We ran MACE-MPA-0+D3(BJ) (machine-learned potential) on InBPSb (R3m) (-0.5% axial strain in the [0001] direction) and found that its volume per atom is 21.5 Å3/atom.

We ran r2SCAN meta-GGA on TiNi2 (Cmcm) (-1% axial strain in the [010] direction) and found that its volume per atom is 12.1 Å3/atom.

When TiCu2 (P6/mmm) is calculated with MS2, the volume per atom is 12.8 Å3/atom.

We ran HSE06+D3(BJ) on PtTe (R-3m) (-1.2% axial strain in the [1-100] direction) and found that its volume per atom is 21.2 Å3/atom. When unstrained PtTe (R-3m) is measured, the volume is 22.65 Å³/atom (diffraction).